YAl2 (Fd-3m) was studied in PBE+D3, where its volume equals 20 Å³ per atom.
Within PBE0, α-Cs3Sb2Cl9 (P321) is found to have a volume of 36 Å³ per atom. In the lab, it shows a volume of 33.68 Å³/atom (diffraction).
Within r2SCAN+D3, GaNb4S8 (F-43m) is found to have a volume of 19 Å³ per atom. Measurements on it find a volume of 19.14 Å³/atom (293 K, diffraction).
orthorhombic SiSe2 (Ibam) was studied in HSE06, where its volume equals 36 Å³ per atom. In experiments on it, the volume is 28.25 Å³/atom (diffraction).